DFT results

## CuS in Fm-3m
PBEsol+SOC results
volume: 14 Å³/atom
measured: CuS (P63/mmc): volume 16.97 Å³/atom (diffraction)

## MgZn2SSe2 in I-4m2, (100) plane strained biaxially by +1%
BEEF-vdW results
volume: 24 Å³/atom

## Ca2O2Cl3 in C2/m, uniaxial [100] strain of -2%
DFT-PBEsol results
volume: 21 Å³/atom

## V4Se4Br3Cl in Cm
HSE06+D3(BJ) results
volume: 21 Å³/atom

## Rb2CdCl2Br2 in I4/mmm
PBE0 results
volume: 34 Å³/atom

## In2Ga2P3As in Cmm2
GFN1-xTB (tight binding) results
volume: 24 Å³/atom

## strontium zinc cadmium fluoride SrZnCdF6 in P312, (0001) plane strained biaxially by +1%
DFT (LDA) results
volume: 14 Å³/atom

## intermetallic BaIn2 in Imma, (001) plane strained biaxially by -0.75%
WC results
volume: 31 Å³/atom

## Zn2GeSiN4 in Pm
PET-OMAD-S (machine-learned potential) results
volume: 11 Å³/atom

## intermetallic RhPt2Zn in C2/m
DFT (r2SCAN) results
volume: 14 Å³/atom

## intermetallic BaSrPdAg in Amm2, (001) plane strained biaxially by +2%
MS1 results
volume: 32 Å³/atom

## scandium palladium copper germanide ScPdCuGe2 in I-4m2
HISS results
volume: 16 Å³/atom

## berndtite (SnS2) in P-3m1
rev-vdW-DF2 results
volume: 23 Å³/atom

## ZnGa2STe2Se in P1, (100) plane strained biaxially by +0.8%
DFT-PBEsol results
volume: 26 Å³/atom

## α-Ti in P6_3/mmc, uniaxial [11-20] strain of +0.5%
r²SCAN+rVV10 results
volume: 17 Å³/atom
measured: unstrained Ti (P63/mmc): volume 17.66 Å³/atom (diffraction)

## LaCu2SiAs in I4mm
DFT (r2SCAN) results
volume: 18 Å³/atom

## barium lanthanum zirconium oxide Ba2LaZrO6 in C2/m, P = 4 GPa
r²SCAN+SOC results
volume: 16 Å³/atom

## scandium platinum copper boride Sc2Pt4Cu2B in I4/mmm
DFT (r2SCAN) results
volume: 15 Å³/atom

## lutetium osmium silicide LuOsSi3 in I4mm
hybrid DFT (HSE06) results
volume: 17 Å³/atom

## RuIr2Cu in P4/mmm
OFR2 results
volume: 13 Å³/atom

## MgSc2N in P63/mmc
DFT-PBEsol results
volume: 17 Å³/atom

## HfCoV2Ge2 in I4mm
r²SCAN+rVV10 results
volume: 15 Å³/atom

## SrRh2SiAs in I4mm
hybrid DFT (HSE06) results
volume: 18 Å³/atom

## SrRu2S4O2 in C2, (001) plane strained biaxially by +1%
r²SCAN+SOC results
volume: 19 Å³/atom